First-principles data

Crystal & Symmetry & System & Method & Remark & Result & expt. \\
\hline
Au$_3$Ag$_3$Bi$_2$ & Pmm2, #25 & fixed Au$_3$Ag$_3$Sn$_2$ cell & DFT-PBEsol & - & mean NN distance 2.840 Å; average distance from the Bi site to its 12 nearest neighbors 3.063 Å & - \\
SnMgSe$_2$ & R$\bar{3}$m, #166 & - & DFT-PBE & - & theoretical band gap 0.32 eV & - \\
HfZrSnGeO$_8$ & Pm, #6 & - & HSE06@PBE & - & theoretical band gap 3.86 eV & - \\
BaSrTi2O6 & Amm2 & -1.2% biaxial strain in the (001) plane & SevenNet-l3i5+D3(BJ) (machine-learned potential) & without LO-TO splitting & top zone-centre optical mode 749 1/cm & - \\
BaSrHfSnO$_6$ & Pmmm, #47 & ε_[010] = -1.6%, uniaxial & DFT-r2SCAN & - & average volume per atom 13.9 Å^3/atom & - \\
GeSn$_2$N$_4$ & Pm, #6 & at a pressure of 4 GPa & DFT-PBEsol & doubtful & directional harmonic mean hole mass ⟨1/m$_h$*⟩⁻¹ 1.714 mₑ & - \\
Li$_6$SbBi & R$\bar{3}$m, #166 & under biaxial strain of +1% in the (0001) plane, other dimensions fixed & DFT-r2SCAN & - & electron effective mass 0.35 mₑ & - \\
A15 Nb$_3$Ir & - & - & PET-OMat-S (machine-learned potential) & - & formation energy per atom -0.44 eV per atom & - \\
delafossite YCuO$_2$ & R$\bar{3}$m, #166 & - & DFT-PBE & - & density ρ 4.896 g/cm³; mean NN distance 1.949 Å; lattice parameter a 3.552 Å; c-axis lattice parameter 17.17 Å; average distance from the Y site to its 6 nearest neighbors 2.294 Å & a = 3.53, c = 17.13 Å (3-layer polytype, powder) \\
TiO$_2$ & P6$_2$22, #180 & - & DFT-PBE & without LO-TO splitting & top zone-centre optical mode 953 1/cm & TiO2 (rutile, P42/mnm): highest zone-centre phonon = 826 cm⁻¹ (Raman-active B2g mode) \\
body-centered cubic W & - & - & DFT-PBE & - & mean density of states in a window of roughly ±0.2 eV centred on E$_F$ 0.458 states/eV per atom; average Fermi velocity 8.022 10⁵ m/s; ΔE vs. FCC -486.0 meV per atom & - \\
Dy$_9$Mn$_5$Cu$_4$ & Pmmm, #47 & - & DFT-PBE & - & formation energy per atom 0.03 eV per atom & - \\
MnSnN$_2$ & P3m1, #156 & under biaxial strain of -1.5% in the (0001) plane & rev-vdW-DF2 & doubtful & mean density of states in a window of roughly ±0.2 eV centred on E$_F$ 0.451 states/eV per atom; near-E$_F$ spin polarization -33.03 % & - \\
Fe & Fm$\bar{3}$m, #225 & - & DFT-PBEsol & - & average volume per atom 10.1 Å^3/atom & volume = 11.58 Å³/atom (diffraction) \\
Mg$_2$GaAl$_3$O$_8$ & C2/m, #12 & - & DFT-PBE & - & electron effective mass 0.33 mₑ & - \\
cubic perovskite BaFeO$_3$ & - & non-spin-polarized & revPBE & doubtful & mean density of states in a window of roughly ±0.4 eV centred on E$_F$ 1.200 states/eV per atom & - \\
CdZnI$_4$ & - & atomically thin sheet & DFT-PBE & - & theoretical band gap 2.23 eV & - \\
ScPO4 & I-4 & - & DFT-PBEsol & doubtful & directional harmonic mean hole mass ⟨1/m$_h$*⟩⁻¹ 1.998 mₑ; single-crystal elastic constant C11 57.95 GPa; single-crystal elastic constant C12 13.52 GPa; single-crystal elastic constant C13 29.15 GPa; single-crystal elastic constant C33 51.95 GPa; Voigt-Reuss-Hill Poisson ratio ν$_{VRH}$ 0.323 & - \\
Pb$_3$CdSSe$_3$ & R3m, #160 & - & mBJ & - & directional harmonic mean hole mass ⟨1/m$_h$*⟩⁻¹ 0.287 mₑ & - \\
AlInN2 & Pm & Pm order with 56% unlike pairs & SCAN & doubtful: it includes the strain energy of another functional's geometry & formation energy per atom -0.50 eV per atom & - \\
rocksalt BaS & - & - & DFT-PBEsol & - & one-third of the trace of the high-frequency dielectric tensor 5.064 & electronic permittivity = 4.64 (rock-salt) \\
SnPtS4 & - & sheet, +3% uniaxial strain along a shortest lattice vector & BLYP & - & ionisation energy 6.12 eV & - \\
4H-SiC & P63mc & -4.5% biaxial strain in the (0001) plane, other dimensions held & GFN1-xTB (tight binding) & - & energy difference ΔE with respect to the unstrained lattice 82.09 meV per atom; mean in-plane stress σ$_∥$ (positive = tensile) -28.36 GPa & - \\
CdMn5Se6 & C2/m & - & LAK & not the ground state & maximum local spin moment 4.476 μB & - \\